First-principles data

Crystal, Symmetry, Case, Theory, Remark, Result, measured
ordered Ga₀.₄Al₀.₆As₀.₄Sb₀.₄P₀.₂, "Cm, monoclinic", -, PET-OMAD-S (machine-learned potential), -, K_0 60 GPa, -
baddeleyite-type NOTa(001) slab, -, 5.1 Å film, PBE, -, surface energy σ 1.32 J/m², -
zirconium monosulfide (ZrS), "Pmmn, orthorhombic", under +1% of biaxial strain in the (100) plane, r²SCAN, -, N(E) within ~0.4 eV of E_F 0.569 states/eV per atom, -
magnesium sulfide (MgS), "P6₃mc, hexagonal", "N_S defect (site 4 of 4), 1 in 24", PBE, -, net spin magnetic moment per cell 1 μB; largest on-site spin moment 0.541 μB, -
CdCuHfO₆Sn, "R3, rhombohedral", -, revPBE, -, N(E) within ~0.4 eV of E_F 0.263 states/eV per atom; spin polarization near the Fermi level -86.03 %; largest on-site spin moment 0.643 μB, -
ordered AlP₀.₆As₀.₄(11-20) slab, "R3m, rhombohedral", 7.9 Å film, TPSS, -, conduction band minimum below the vacuum level 4.34 eV, -
Ag₃Cd, "P6₃/mmc, hexagonal", -, PBEsol, -, ΔE_f -0.06 eV per atom, -
ordered CuGa₀.₅Al₀.₅Se₂, "I-4, tetragonal", "V_Se⁰ defect, 32-atom cell", PBEsol, -, "avg. 1NN radial relaxation around the defect (+ outward, − inward) 0.077 Å; largest displacement magnitude among host-lattice atoms 0.697 Å", -
AlCoFe₂(110) slab, "P4/mmm, tetragonal", 5.8 Å film, BLYP, -, work function 4.04 eV, -
C₂MoTi(11-20) slab, "P-6m2, hexagonal", 7.1 Å film, PBEsol, -, N(E) within ~0.2 eV of E_F 0.543 states/eV per atom, -
wurtzite CdS, P63mc, "(11-20) surface, 6.3 Å film", PBE0@PBE, -, calculated minimum vertical band gap 3.605 eV, bulk CdS (P63mc): band gap = 2.42 eV
BCoNi(010) slab, "Ima2, orthorhombic", 9.8 Å film, PBEsol, -, magnetic moment per atom 0.19 Bohr magnetons per atom, -
ordered Ge₀.₂₅Si₀.₇₅(100) slab, "Pmn2₁, orthorhombic", "7.8 Å film, hydrogen-capped", SCAN, -, conduction band minimum below the vacuum level 3.04 eV, -
alpha-lithium aluminum oxide(11-20) slab, -, 9.8 Å film, PBE0@PBE, -, IP 7.49 eV, -
nickeline (nickel arsenide), "P6₃/mmc, hexagonal", "(10-10) slab, 9.5 Å film", LDA, -, work function 5.11 eV, -
C₃Ge₄Sn, "P3m1, trigonal", -, PBE, -, N(E) within ~0.4 eV of E_F 0.171 states/eV per atom, -
HfTaNb4N6, Amm2, "neutral Nb vacancy (site 1 of 4), 24-atom cell", PBEsol, -, "avg. 1NN radial relaxation around the defect (+ outward, − inward) 0.079 Å; largest displacement magnitude among host-lattice atoms 0.085 Å", -
MoSSe, P-6m2, "Sb substituting for Mo (next to 6 S), 1 in 8", MACE-MPA-0+D3(BJ) (machine-learned potential), -, energy of substitution 4.47 eV, -
ordered Hf₀.₄Zr₀.₆S₂, "C2/m, monoclinic", "2D form, 1 layer", PBE+D3(BJ), -, cleavage energy 0.40 J/m², -
NiRuSi₄, "C2/m, monoclinic", -, LDA, doubtful: it includes the strain energy of another functional's geometry, ΔE_f -0.43 eV per atom, -
CrCsF₄, "P-62m, hexagonal", -, PBEsol, -, atomic volume 17.0 Å³/atom, "volume = 17.28 Å³/atom (293 K, diffraction)"
FeLiP, "P4/nmm, tetragonal", "V_Li⁰ defect, 24-atom cell, from the pure elements", r²SCAN, -, defect formation enthalpy ΔH_f 1.68 eV, -
2H-aluminum phosphide(10-10) slab, -, 13.5 Å film, PBE, -, nearest-neighbor distance averaged over all atoms 2.348 Å; extent of the slab's atomic coordinates along the surface normal 11.64 Å; minimum interatomic distance 2.265 Å, -
monoclinic cobalt monogermanide(110) slab, "C2/m, monoclinic", 3.6 Å film, PET-OMat-S (machine-learned potential), -, surface energy σ 1.35 J/m², -